{"formula": "Y5SbBi4", "sg": "I4/m", "xc": "HSE06", "calculated band-gap energy [eV]": 0.00}
{"formula": "Nb3Te4", "sg": "P63/m", "xc": "r2SCAN+D3(BJ)", "density of states within about 0.4 eV of the Fermi energy [states/eV per atom]": 0.401}
{"formula": "(11-20) BaHfP2 surface", "sg": "R-3m", "case": "7.8-Å-thick slab", "xc": "HSE12", "remark": "doubtful: this k-mesh is coarse for a metal", "E_vac − E_CBM [eV]": 2.67}
{"formula": "(0 0 1) Pb7Se6Te surface", "sg": "C2/m", "case": "9.6-Å-thick slab", "xc": "HISS", "calculated Eg (direct) [eV]": 1.558}
{"formula": "MoInO4", "sg": "P21/c", "xc": "PBEsol+DMFT", "calculated band-gap energy [eV]": 0.00}
{"formula": "Zr2TiNbN4", "sg": "P4mm", "xc": "r2SCAN+SOC", "density of states within about 0.4 eV of the Fermi energy [states/eV per atom]": 0.369}
{"formula": "ZrW2CrMo2N6", "sg": "P312", "xc": "MACE-MPA-0 (machine-learned potential)", "stiffness matrix element C44 [GPa]": 106.0, "highest Gamma-point phonon wavenumber of the calculated cell [1/cm]": 609.8, "Poisson's ratio (Voigt–Reuss–Hill average)": 0.328, "longitudinal sound velocity vl (polycrystalline) [km/s]": 6.744, "S-wave velocity of the polycrystalline material [km/s]": 3.416, "Debye temperature from elastic constants [K]": 526.2}
{"formula": "(0 0 1) Mn3P surface", "sg": "Cmcm", "case": "3.4-Å-thick slab", "xc": "HSE06", "remark": "not the ground state; doubtful: it includes the strain energy of another functional's geometry", "γ_surf [J m⁻²]": 0.72}
{"formula": "PdCuP2O7", "sg": "C2", "case": "point defect V(O)⁰ (site 4 of 4), 33-atom cell, μi = μi(pure element)", "xc": "BEEF-vdW", "remark": "not the ground state; doubtful: it includes the strain energy of another functional's geometry", "formation enthalpy [eV]": 2.78}
{"formula": "W3SeO12", "sg": "C2", "xc": "PBEsol", "electron effective mass [m_0]": 0.63}
{"formula": "Ta2Nb3Au", "sg": "Cmmm", "xc": "HSEsol", "V/N [Å^3/atom]": 17.3}
{"formula": "Ba2IrPdIn4", "sg": "Amm2", "xc": "r2SCAN+D3(BJ)-ATM", "remark": "doubtful: it includes the strain energy of another functional's geometry", "formation energy from the elements [eV per atom]": -0.59}
{"formula": "FeF2", "case": "(001)-cut slab, ~10 Å thick, outermost F replaced by Cl", "xc": "HSE06", "calculated band-gap energy [eV]": 3.19}
{"formula": "Li2TlCl3", "sg": "Immm", "xc": "PBEsol", "formation energy from the elements [eV per atom]": -1.57}
{"formula": "MgInBr3", "sg": "Pnma", "experiment": "a = 9.44, b = 3.954, c = 15.374 Å (diffraction, on the paper's own axes)", "xc": "HSE06", "lattice parameter along the a axis [Å]": 9.777, "b-axis lattice constant [Å]": 3.971, "unit-cell edge length c [Å]": 15.72, "ρ [g/cm3]": 4.121, "average nearest-neighbor distance [Å]": 2.745, "separation of the closest pair of atoms [Å]": 2.615}
{"formula": "YB6", "sg": "Pm-3m", "case": "point defect Ru(Y), 1 of 8 replaced", "xc": "HSE06", "substitutional energy [eV]": 4.64}